With DFT (PBEsol), we obtain for GaAl3O6 in R3 (+0.75% biaxial strain in the (11-20) plane) a V/N of 8.9 A^3/atom.

With PET-OMat-S (machine-learned potential), we obtain for ordered Sc₀.₅Al₀.₅N in R3̄m, rhombohedral (ordered, space group R3̄m, 12% unlike pairs) a total energy minus that of the R3̄m configuration in which 25% of pairs are unlike of -0.332 meV atom⁻¹.

Calculations on CuCo₆Ni₅ in P3m1, trigonal with PET-OMat-S (machine-learned potential) yield a G_H of 87.71 GPa, a Hill-averaged Young's modulus of 224.7 GPa, an elastic tensor component C11 of 305.0 GPa, an elastic tensor component C12 of 118.5 GPa, an elastic tensor component C13 of 87.73 GPa and an elastic tensor component C33 of 338.4 GPa.

With GW (G₀W₀@PBEsol), we obtain for ordered ZnS₀.₇₅Se₀.₂₅ in P3m1, trigonal (biaxially strained by +1.5% in the (112̄0) plane) a calculated band gap of 2.43 eV.

Calculations on TaNbO4 in Pmmm with MACE-MPA-0 (machine-learned potential) yield a bulk modulus K of 230 GPa.

With SCAN, we obtain for HfMoCN in P3m1, trigonal (biaxially strained by -3.6% in the (0001) plane) a density of states N(E) averaged over approximately E_F ± 0.2 eV of 0.776 states/eV per atom and a ⟨v_F⟩ of 3.039 10⁵ m/s.

With DFT-LDA, we obtain for Hg₂HfSe₄ in I4̄, tetragonal (remark: doubtful) an electron effective mass m* of 0.52 m_e.

With DFT (PBE), we obtain for Ruddlesden-Popper Sr2SnO4 in I4/mmm a unit-cell edge length a of 4.119 Å, a length of lattice vector c of 12.66 Å, a ρ of 5.534 g cm⁻³, an average nearest-neighbour interatomic distance of 2.163 Å, a shortest O–neighbor distance in the first coordination shell of 2.060 Å and a longest O bond length in the first coordination shell of 2.083 Å. As measured, it has a = 4.053, c = 12.6 Å (powder XRD).

Calculations on ordered MoS₀.₂₅Se₁.₇₅ in Pm, monoclinic (biaxially strained by +0.75% in the (001) plane) with DFT-LDA yield a calculated band gap of 0.75 eV.

Calculations on MnCoB₄ in Pmm2, orthorhombic (under biaxial strain of +2.4% in the (001) plane, other dimensions fixed) with CHGNet 0.3.0 (machine-learned potential) yield a strain energy E_s of 12.10 meV atom⁻¹ and an average in-plane stress (σ_xx + σ_yy)/2 (tensile > 0) of 10.18 GPa.

With PET-OMAD-S (machine-learned potential), we obtain for RuCuAl4 in P4/mmm (+6.75% shear strain between [100] and [001]) a strain energy E_s of 12.20 meV atom⁻¹ and a tangential stress of 3.615 GPa.

Calculations on ordered In₀.₅Ga₀.₅As in P3m1, trigonal with HSE06 hybrid DFT yield a calculated E_g^dir of 0.197 eV. When In0.5Ga0.5As (alloy, F-43m) is measured, the band gap is 0.72 eV (polycrystal, 300 K, direct, n = 5e16 to 2.5e18 cm-3, photoconductivity).